Simulation summary

formula & space group & case & theory & remark & result & expt. \\
\hline
trigonal LiInS$_{2}$ & P3m1 & - & DFT-PBEsol & - & formation energy from the elements -0.87 eV atom⁻¹ & - \\
monoclinic Fe$_{7}$Co$_{4}$Ni$_{3}$ & Pm & - & DFT-PBEsol & - & density of states within about 0.4 eV of the Fermi energy 1.127 states/eV per atom; spin polarisation near the Fermi level -27.94 %; maximum spin magnetic moment on a single atom 2.530 μ_B & - \\
orthorhombic K$_{2}$Se$_{3}$ & Cmc2$_{1}$ & -3% biaxial strain in the (010) plane & DFT-r2SCAN & - & electron effective mass m* 0.50 m_0 & - \\
Nb2MoN3 & Immm & - & DFT (LDA) & - & formation energy from the elements -1.06 eV atom⁻¹ & - \\
tetragonal KC & I4$_{1}$/acd & - & DFT-PBEsol & - & theoretical density 1.653 g/cm³; mean nearest-neighbour distance 2.123 Å; length of lattice vector a 7.548 Å; unit-cell parameter c 14.41 Å; avg. NN distance at the K site (6 neighbors) 3.024 Å & density = 1.62 g/cm³ (X-ray), a = 7.594, c = 14.664 Å (298 K, powder X-ray diffraction) \\
hexagonal LaZn$_{3}$Si$_{2}$ & P6/mmm & started as P6/mmm & DFT-PBE & - & density of states within about 0.4 eV of the Fermi energy 0.457 states/eV per atom & - \\
TiHfCN & P4/mmm & +1.6% uniaxial strain along [001], other dimensions held & DFT-PBEsol & - & minimum optical phonon frequency ω$_{min}$ at the Γ point (imaginary modes negative) 218.2 cm-1 & - \\
trigonal YScInN$_{3}$ & P3m1 & - & MACE-MPA-0 (machine-learned potential) & - & minimum optical phonon frequency ω$_{min}$ at the Γ point (imaginary modes negative) 79.09 cm-1 & - \\
tetragonal MoZrN$_{2}$ & P4/mmm & - & DFT-PBE & without LO-TO splitting & highest Γ-point phonon frequency 490 cm-1 & - \\
Ti3ReS8 & P-6m2 & lattice fixed to that of Mo3ReS8 & optB86b-vdW & - & net magnetic moment μ 0.00 μ_B/atom & - \\
cubic BaTiO$_{3}$ & Pm$\bar{3}$m & - & RPBE & - & computed bandgap 1.74 eV & band gap = 3.41 eV (thermal gap from high-temperature equilibrium conductivity (above 600 C), conductivity minimum vs PO2) \\
MnCl$_{2}$ & - & nanosheet & DFT-HSE06 & - & maximum spin magnetic moment on a single atom 4.583 μ_B & - \\
tetragonal SrRuO$_{3}$ & I4/mcm & +3% uniaxial strain along [110] & PET-OMat-S (machine-learned potential) & - & atomic volume 12.6 A^3/atom & unstrained SrRuO3 (Pnma): volume = 12.08 Å³/atom (diffraction) \\
cubic GaAl$_{3}$N$_{4}$ & P$\bar{4}$3m & +1.8% shear strain between [001] and [110] & PBEsol0 & - & computed bandgap 5.22 eV & Al0.75Ga0.25N (alloy, wurtzite, P63mc): band gap = 5.25 eV (film, 300 K, deep-UV photoluminescence) \\
PtCoAl4 & I422 & - & MACE-MPA-0 (machine-learned potential) & - & minimum optical phonon frequency ω$_{min}$ at the Γ point (imaginary modes negative) 127.2 cm-1 & - \\
tetragonal MgGeO$_{3}$ & P4mm & at 1.5 GPa & revPBE+D3(BJ) & doubtful & hole conductivity effective mass (directional harmonic mean) 1.181 m_0 & - \\